Formula  Space group  System  Theory  Result  experimental value
monoclinic Ba$_2$BiTaO$_6$  -  uniaxial strain ε = -0.75% along [001]  hybrid DFT (HSE06)  theoretical E$_g$^dir 3.598 eV; median optical transition energy E$_{med}$ 8.602 eV; strain energy E$_s$ 0.536 meV atom⁻¹; applied uniaxial stress (σ > 0 for tension) -1.293 GPa  Ba2BiTaO6 (R-3): band gap 3.2 eV (film, 40 nm, optical absorption)
C8H7SbO2  P21  -  PBE0+SOC  theoretical E$_g$^dir 4.029 eV  -